cubic strontium chloride, +2% biaxial strain in the (001) plane by GGA-PBE → cell volume per atom 30 Å3/atom [experiment: unstrained SrCl2 (Fm-3m): volume 28.30 Å³/atom (diffraction)]
ordered Ga0.625Al0.375N [No. 156] by GGA-PBEsol → calculated E_gap 2.5 eV
GaAlNP [No. 8] by SCAN (remark: doubtful: it includes the strain energy of another functional's geometry) → formation energy per atom -0.7 eV per atom
Pb4SSe2Te [No. 160], +1% biaxial strain in the (0001) plane, other dimensions held by GGA-PBE (remark: doubtful) → me* 0.14 m₀
AgAuSn2 [No. 164] by PET-OMat-S (machine-learned potential) → bulk modulus B 63 GPa
Sn2OF2 [No. 12], -1.5% uniaxial strain along [001] by rev-vdW-DF2 → strain energy per atom 0.445 meV atom⁻¹, uniaxial stress (+ tensile, − compressive) -0.477 GPa
Ru2PtNi [No. 99], -2.4% biaxial strain in the (001) plane by GGA-PBE → relative change in the (001) interplanar spacing 2.463 %
titanium aluminide (TiAl) [No. 187], at 4 GPa by MEAM (force field) → lowest optical-branch frequency at the BZ center (negative for an imaginary mode) 236.6 cm-1